Calculated properties

Q: What does PBE give for PtCuAl4 in P4/mmm, No. 123 (pressure: 4 GPa)?
A: The average DOS within approximately ±0.2 eV of the Fermi level is 0.345 states/eV per atom.

Q: What does PET-MAD-S 1.6 (machine-learned potential) give for TaNb2C3 in Immm, No. 71 (remark: without LO-TO splitting)?
A: The ω_max(Γ) is 587 cm⁻¹.

Task: estimate the PBEsol result for CsErSe4 in P4/nbm (+1.6% uniaxial strain along [001], other dimensions held) (remark: not the ground state).
Answer: average DOS within approximately ±0.4 eV of the Fermi level 0.887 states/eV per atom, spin polarization P close to the Fermi level -80.26 %, highest spin moment of any atom 2.632 Bohr magnetons, E_strained − E_unstrained 1.467 meV per atom and uniaxial stress (tension positive) 0.947 GPa

Q: What does PBEsol give for HfNbFe4 in F-43m, No. 216 (remark: doubtful: it includes the strain energy of another functional's geometry)?
A: The enthalpy of formation is -0.3 eV per atom.

Task: estimate the LDA result for AlBAsSb in Pmm2, No. 25.
Answer: average DOS within approximately ±0.2 eV of the Fermi level 0.052 states/eV per atom

Q: What does SCAN give for ZrTi3O8 in P2, No. 3?
A: The m_h* (harmonic average over directions) is 2.181 m₀.

Q: What does r2SCAN give for Ca2ZnGe3H2 in Pm, No. 6 (biaxial ε_∥ = +1.6%, (100) plane)?
A: The average DOS within approximately ±0.2 eV of the Fermi level is 0.017 states/eV per atom.

Task: estimate the PBE+D3(BJ) result for NbWMo2Se8 in Pmm2, No. 25 (biaxial ε_∥ = +1.6%, (010) plane).
Answer: E_strained − E_unstrained 6.554 meV per atom and mean in-plane stress (negative in compression) 3.283 GPa

Task: estimate the PBE result for FeCo2NiB4 in Pm (at 4 GPa).
Answer: highest spin moment of any atom 0.045 Bohr magnetons

Q: What does PBEsol give for Hf2SnGeO8 in Cmmm, No. 65 (biaxial ε_∥ = -0.5%, (001) plane)?
A: The maximum distance from Sn to its first-shell neighbors is 2.099 Å and the lattice strain perpendicular to the (001) planes is 0.329 %.

Q: What does PBEsol give for K4CuCrS4 in I222, No. 23 (biaxial ε_∥ = -1%, (001) plane)?
A: The maximum distance from S to its first-shell neighbors is 2.338 Å and the lattice strain perpendicular to the (001) planes is 0.960 %.

Task: estimate the HSE06 result for ZrTiCl8 in P2, No. 3 (biaxial ε_∥ = +1.5%, (001) plane).
Answer: calculated lowest direct band-gap energy E_dir 3.774 eV

Q: What does PBEsol give for ScYAl2N4 in P-42m, No. 111?
A: The elastic stiffness coefficient c13 is 135.5 GPa, the elastic stiffness coefficient c33 is 205.2 GPa, the elastic stiffness coefficient c44 is 48.37 GPa, the ν_VRH is 0.365, the polycrystalline longitudinal sound velocity is 7.525 km s⁻¹ and the aggregate shear-wave velocity V_S is 3.470 km s⁻¹.

Task: estimate the PBE+SOC result for Hg2SbBr in P3m1 (on the lattice of Hg2BiBr).
Answer: calculated VBM–CBM gap 0.0 eV

Q: What does PBE give for Ga in I-43d?
A: The cell volume per atom is 19 Å³/atom.
In the lab, Ga (Cmcm) shows a volume of 18.68 Å³/atom (257 K, diffraction).

Q: What does PBEsol give for rorisite (CaFCl) in P4/nmm?
A: The cell volume per atom is 17 Å³/atom.
In the lab, it shows a volume of 17.23 Å³/atom (diffraction).

Task: estimate the LDA result for SnGe4SeTe4 in Cm, No. 8.
Answer: enthalpy of formation -0.2 eV per atom

Task: estimate the PBE result for PtPdSi2 in Pmc21.
Answer: cell volume per atom 15 Å³/atom

Task: estimate the rSCAN result for FePb2TaO6 in C2/m, No. 12.
Answer: magnetization M 0.5 Bohr magnetons per atom

Task: estimate the PBE+D3(BJ) result for GaAlAsSb in P3m1.
Answer: enthalpy of formation -0.2 eV per atom

Task: estimate the PBEsol result for MgCdTe2 in P3m1, No. 156.
Answer: effective mass of electrons 0.11 m₀

Task: estimate the PBEsol result for Be2ZnCl6 in C222, No. 21.
Answer: effective mass of electrons 0.63 m₀

Q: What does r2SCAN give for GeSi3O8 in C2/m, No. 12 (+2% biaxial strain parallel to (010), zero out-of-plane strain) (remark: doubtful)?
A: The E_strained − E_unstrained is 10.87 meV per atom.

Task: estimate the PBE result for ZrW2MoN4 in P2/m (+1.6% uniaxial strain along [100]).
Answer: calculated VBM–CBM gap 0.0 eV